First-principles data

At the PBE linear response, mean field level, MoCl3 (space group #193) (transition: Néel) shows a T_N^MFA (linear response) of 516 K.
According to r2SCAN+U, Zn2Al3CrO8 (space group #166) has a ΔE_f of -2.80 eV atom⁻¹.
At the r2SCAN+U level, Dy2CrSbO7 (space group #74) shows a ΔE_f of -2.99 eV atom⁻¹.
At the r2SCAN level, PrNiTeO6 (space group #163) shows a ΔE_f of -1.89 eV atom⁻¹.
At the r2SCAN level, YbAlB4 (space group Cmmm) shows a computed energy band gap of 0.00 eV. Experiment gives it a band gap of 0 eV (a metal, no gap).
At the PBE level, BaTeO3 (space group #11) shows a ρ of 5.35 g/cc, a formation energy ΔE_cp relative to the most competing phases of -36 meV atom⁻¹ and an atomisation energy per atom of 4.66 eV atom⁻¹.
According to PBE, HoAl3C3 (space group P63/mmc) has a bulk modulus K of 160 GPa.
According to optB86b-vdW, clogauite (PbBi4Te4S3) has a ΔE_f of -0.35 eV atom⁻¹.
At the r2SCAN level, CsNaO (space group #63) shows a net magnetic moment μ of 0.00 μB per atom.
At the HSE06 level, BaGa2SnS6 (space group #1) shows a computed direct band gap of 3.35 eV.
According to PBE, TiTa2B6 (space group P6/mmm) has an average volume per atom of 9.0 Å³ per atom.
At the r2SCAN+U level, K2Fe7O10 (space group P1) shows an average volume per atom of 14.0 Å³ per atom.